Simulation summary

According to PBE0, rhombohedral Ca7Zr8Sn(BO3)16 (space group R-3) has a theoretical band gap of 5.42 eV.
At the evGW0 level, trigonal BiGeTe3 (space group P-31m) shows a theoretical band gap of 0.96 eV.
According to r²SCAN, wurtzite gallium phosphide has a theoretical band gap of 1.72 eV. When GaP (wurtzite, P63mc) is measured, the band gap is 2.13 eV (nanostructure, 4 K).
At the HSE level, ZrCl2 (space group P63/mmc) shows a theoretical band gap of 1.40 eV.
At the r²SCAN level, Ag2ZnSiTe4 (space group I-4) shows a theoretical band gap of 1.08 eV.
At the HSE level, monoclinic AgMn4O8 (space group Cm) shows a theoretical band gap of 1.97 eV.
According to HSE06 with spin-orbit coupling, trigonal Li2BaSe2 (space group P-3m1) has a theoretical band gap of 3.25 eV.
At the HSE level, UH3CPO5 (space group P-1) shows a theoretical band gap of 4.65 eV.